DFT results

Q: What does PBE give for Mo?
A: The volume is 15.8 Å³ per atom.
Experiment gives Mo (Im-3m) a volume of 15.58 Å³/atom (diffraction).

Task: estimate the r²SCAN result for Tl5Fe3O7 in P1.
Answer: volume 19.9 Å³ per atom

Q: What does r²SCAN+rVV10 give for KInSnS4 in P2/m?
A: The volume is 26.1 Å³ per atom.

Task: estimate the r²SCAN+U result for Rb3Co2O5 in C2/m.
Answer: volume 18.3 Å³ per atom

Task: estimate the HSEsol result for RbSr3Sn3Cl13 in R3.
Answer: volume 29.6 Å³ per atom

Task: estimate the r²SCAN+rVV10 result for CsSr2Cl5 in P4/mmm.
Answer: volume 43.2 Å³ per atom

Task: estimate the r²SCANh result for BeAl2S4 in Pnma.
Answer: volume 18.8 Å³ per atom

Task: estimate the r²SCAN result for Be4SiN4 in P-43m.
Answer: volume 7.3 Å³ per atom

Task: estimate the r²SCAN+rVV10 result for PbThF6 in P2_1/m.
Answer: volume 13.9 Å³ per atom

Task: estimate the r²SCAN+rVV10 result for LiBa2Sb in Fm-3m.
Answer: volume 36.9 Å³ per atom

Task: estimate the r²SCAN+rVV10 result for CsBaBr3 in R3c.
Answer: volume 45.4 Å³ per atom

Q: What does r²SCAN give for BaCu2SiO4 in I4/mcm?
A: The volume is 16.2 Å³ per atom.